vdW-DF gives Au2 Cu1 Ni1 Sn2 [Immm] an atomic volume of 19.4 Å³/atom.
r2SCAN+D3(BJ) gives Ag1 Al4 Cu1 Ir2 [P4mm] an atomic volume of 13.8 Å³/atom.
r²SCAN predicts that Hf1 N3 Nb1 Ti1 [I4mm] (external pressure of 1.5 GPa) has a D(E) averaged from about 0.2 eV below to about 0.2 eV above EF of 0.315 states/eV per atom.
PBEsol predicts that Ag1 K2 Li1 Se1 Te1 [I2_12_12_1] has a θD^el of 203.6 K.
PET-OMat-S (machine-learned potential) predicts that Ba2AuAs [R-3m] (remark: without LO-TO splitting) has a highest Γ-point phonon frequency of 125 cm-1.
rMS-RPBEl predicts that Ba1 F6 Fe1 Zn1 [P312] (remark: doubtful: the run may have ended in a false, metastable or unconverged electronic or spin state) has an E_f of -2.57 eV/atom.
mBEEF gives In3 Ni2 [P-3m1] (+1.6% strain applied along the [11-20] axis) a D(E) averaged from about 0.2 eV below to about 0.2 eV above EF of 0.319 states/eV per atom.
HSE03 gives Cu3AsS4 [I-42m] (+1% uniaxial strain along [100]) an atomic volume of 18.5 Å³/atom. Measurements on unstrained Cu3AsS4 (Pmn21) find a volume of 18.37 Å³/atom (diffraction).
r²SCAN predicts that ordered WGe0.5Si1.5 [P4mm] has a room-temperature resistivity of 13.0 μΩ-cm.
MS2 predicts that C1 O3 Zr4 [Pm-3m] has an E_f of -2.17 eV/atom.
PBEsol predicts that Br6 Mg1 Sn1 [R-3] (+3% biaxial strain in (0001), no Poisson relaxation) has a frequency of the lowest Γ-point optical mode (negative values denote imaginary frequencies) of 45.96 cm-1.
r²SCAN gives ordered In0.25Ga0.75Sb [Pm] a unit-cell parameter a of 7.252 Å, a b of 4.395 Å, a length of lattice vector c of 7.626 Å, a ρ_calc of 5.541 g/cm³, a mean NN distance of 2.674 Å and a β angle of the conventional unit cell of 90.01 deg.
r²SCAN predicts that Ga1 Re5 [Cmmm] ((100)-plane biaxial strain: +3%) has a maximum distance from Re to its first-shell neighbors of 2.863 Å and a strain perpendicular to the (100) plane of -3.399 %.
PBEsol predicts that Al2 Mg3 Se6 [R3] has an average high-frequency dielectric constant of 5.261, a directionally averaged long-wavelength refractive index of 2.294 and a birefringence n∥ − n⊥ relative to the optic axis of 0.022.
BEEF-vdW predicts that Zr4S3SeTe4 [P3m1] has an E_f of -1.21 eV/atom.
MS-PBEl gives zincblende BeS (+3% biaxial strain in (001), no Poisson relaxation) an E_strain of 16.78 meV atom⁻¹ and an average in-plane normal stress (+ tensile, − compressive) of 5.916 GPa.